Simulation summary

TaSi$_5$C$_5$Sn (P3), +1.5% uniaxial strain along [11-20] by PET-OMat-S (machine-learned potential) → average volume per atom 12.5 A^3/atom
hexagonal delafossite ScCuO$_2$, -2.4% biaxial strain in the (10-10) plane by PET-OMat-S+D3(BJ) (machine-learned potential) → average volume per atom 12.4 A^3/atom; vs experimental value: unstrained ScCuO2 (P63/mmc): volume 12.78 Å³/atom (11 K, diffraction)
ordered In$_{0.5}$Ga$_{0.5}$AlO$_3$ (Cm), -1% biaxial strain in the (010) plane by SevenNet-0 (machine-learned potential) → average volume per atom 11.2 A^3/atom
HfZr$_2$NbO$_8$ (Cm) by SevenNet-0 (machine-learned potential) → average volume per atom 14.4 A^3/atom